{"compound": "InFeMo2O8", "space_group": "P1", "method": "r²SCAN", "magnetic moment per atom [μB per atom]": 0.34}
{"compound": "FeCoPtRh", "space_group": "Pmmm", "method": "SevenNet-0 (machine-learned potential)", "average volume per atom [Å^3/atom]": 13.2}
{"compound": "Al2PAs", "space_group": "P-4m2", "method": "GW (G0W0 from PBE)", "calculated minimum direct band gap [eV]": 2.095}
{"compound": "Ca2Li2SbAs", "space_group": "Pmm2, No. 25", "system": "uniaxial strain ∥ [100]: +2.4%", "method": "GGA-PBE", "average volume per atom [Å^3/atom]": 24.3}
{"compound": "CdPbS2", "space_group": "P3m1, No. 156", "method": "GGA-PBEsol", "remark": "doubtful", "harmonic mean of the directional hole effective masses [mₑ]": 0.736}
{"compound": "NbScC2", "space_group": "R-3m, No. 166", "system": "+1% (0001) biaxial strain", "method": "GGA-PBE", "D(E) averaged from about 0.2 eV below to about 0.2 eV above E_F [states/eV per atom]": 0.159, "avg. Fermi velocity v_F [10⁵ m/s]": 5.268}
{"compound": "In2PBr", "space_group": "Pmn2_1, No. 31", "system": "under uniaxial strain of +3% in the [100] direction, other dimensions fixed", "method": "PBE+D3(BJ)", "remark": "doubtful: the k-points may have missed a band edge, or a crossing of bands", "calculated bandgap [eV]": 0.33}
{"compound": "LaGe2TaO8", "space_group": "I-4m2", "system": "on the lattice of LaSi2TaO8", "method": "GGA-PBE", "⟨d_NN⟩ [angstrom]": 1.818, "average distance from the Ge site to its 4 nearest neighbors [angstrom]": 1.743}
{"compound": "GeBr4", "space_group": "P-43m, No. 215", "system": "+4.5% (001) biaxial strain", "method": "LDA", "strain energy E_s [meV/atom]": 4.708, "average in-plane stress (σ_xx + σ_yy)/2 (tensile > 0) [GPa]": 0.467}
{"compound": "WInN2", "space_group": "P6_3/mmc, No. 194", "method": "WC", "remark": "doubtful: it includes the strain energy of another functional's geometry", "formation energy [eV/atom]": -0.34}
{"compound": "Al3B4N7", "space_group": "Cm, No. 8", "method": "r2SCAN+rVV10", "average volume per atom [Å^3/atom]": 10.7}
{"compound": "Sn3GeSi2N8", "space_group": "Pm, No. 6", "method": "PET-OMat-S (machine-learned potential)", "average volume per atom [Å^3/atom]": 13.8}
{"compound": "CoHfSi2", "space_group": "Pmma, No. 51", "method": "SevenNet-l3i5 (machine-learned potential)", "average volume per atom [Å^3/atom]": 15.1}
{"compound": "ZrHfSr2O6", "space_group": "P4/mcc, No. 124", "method": "MACE-MPA-0 (machine-learned potential)", "maximum zone-centre vibrational frequency of the computational cell [cm^-1]": 778.6, "energy per atom referenced to the I4/m atomic arrangement [meV/atom]": 0.416}
{"compound": "α-Sn", "space_group": "Fd-3m, No. 227", "method": "CHGNet 0.3.0 (machine-learned potential)", "remark": "without LO-TO splitting", "maximum zone-center phonon frequency (no LO-TO splitting) [cm^-1]": 137, "lab value": "Sn (alpha-Sn, diamond structure, Fd-3m): highest zone-centre phonon = 197 cm⁻¹ (film, Raman spectroscopy)"}
{"compound": "Sc2GeSiO7", "space_group": "Cm, No. 8", "method": "GGA-PBEsol", "crystallographic density D_x [g cm⁻³]": 3.824, "⟨d_NN⟩ [angstrom]": 1.753, "cell length a [angstrom]": 6.477, "b-axis lattice constant [angstrom]": 8.613, "lattice constant c [angstrom]": 4.823, "conventional-cell β [degrees]": 102.4}
{"compound": "PbLaLiP2", "space_group": "Pmmm, No. 47", "system": "-1.5% (001) biaxial strain", "method": "PET-OMat-S (machine-learned potential)", "strain energy E_s [meV/atom]": 4.333, "average in-plane stress (σ_xx + σ_yy)/2 (tensile > 0) [GPa]": -2.134}
{"compound": "D022 Al3Ti", "system": "under 3 GPa", "method": "GGA-PBEsol", "remark": "without LO-TO splitting", "maximum zone-center phonon frequency (no LO-TO splitting) [cm^-1]": 363}
{"compound": "TiHfSi", "space_group": "P63/mmc", "method": "WC", "average volume per atom [Å^3/atom]": 16.4}
{"compound": "moissanite-6H (SiC)", "method": "rev-vdW-DF2", "incompressibility [GPa]": 215, "lab value": "bulk modulus = 216.5 GPa (6H, ultrasonic)"}
{"compound": "ZrNiSi4", "space_group": "Amm2", "system": "at 4 GPa", "method": "GGA-PBEsol", "D(E) averaged from about 0.2 eV below to about 0.2 eV above E_F [states/eV per atom]": 0.513}
{"compound": "BAs", "space_group": "P6_3/mmc, No. 194", "method": "GFN1-xTB (tight binding)", "remark": "without LO-TO splitting", "maximum zone-center phonon frequency (no LO-TO splitting) [cm^-1]": 851, "lab value": "BAs (zinc blende, F-43m): highest zone-centre phonon = 698 cm⁻¹ (single crystal, 294 K, Raman spectroscopy)"}
{"compound": "ZnCdS2", "space_group": "P3m1, No. 156", "method": "revPBE", "formation energy [eV/atom]": -0.66}
{"compound": "Pd4SiGe3", "space_group": "I4mm, No. 107", "system": "uniaxial strain ∥ [100]: -1.6%", "method": "MACE-MPA-0 (machine-learned potential)", "strain energy E_s [meV/atom]": 1.759, "uniaxial stress σ (positive in tension) [GPa]": -2.292}
{"compound": "Li5NCl2", "space_group": "R-3m", "system": "-0.75% uniaxial strain along [1-100]", "method": "r²SCAN", "total (electronic + ionic) dielectric constant": 9.6}
{"compound": "Al4ZnCdO8", "space_group": "Cm, No. 8", "system": "+1.12% shear deformation between [010] and [100]", "method": "SevenNet-0 (machine-learned potential)", "strain energy E_s [meV/atom]": 0.122, "σ_shear [GPa]": 0.340}
{"compound": "CuGaRbN2", "space_group": "P-4m2, No. 115", "system": "uniaxial strain ∥ [001]: +3%", "method": "r²SCAN", "D(E) averaged from about 0.2 eV below to about 0.2 eV above E_F [states/eV per atom]": 0.773}
{"compound": "AlN", "space_group": "F-43m, No. 216", "method": "GGA-PBEsol", "remark": "doubtful: it includes the strain energy of another functional's geometry", "E − E_WZ [meV/atom]": 22.34}
{"compound": "CaBaF2Cl2", "space_group": "P4mm, No. 99", "system": "uniaxial strain ∥ [001]: -0.8%", "method": "PW91", "calculated bandgap [eV]": 5.04}
{"compound": "LaYAl2O6", "space_group": "I-42m", "method": "SevenNet-0+D3(BJ) (machine-learned potential)", "average volume per atom [Å^3/atom]": 10.5}
{"compound": "MnPtNi6", "space_group": "Fm-3m", "system": "+2.4% biaxial strain in the (111) plane", "method": "SevenNet-0 (machine-learned potential)", "average volume per atom [Å^3/atom]": 11.9}
{"compound": "eta2-CuAl", "space_group": "C2/m, No. 12", "system": "uniaxial strain ∥ [001]: +1.5%", "method": "GGA-PBE", "average volume per atom [Å^3/atom]": 14.4, "lab value": "unstrained CuAl (C2/m): volume = 14.03 Å³/atom (diffraction)"}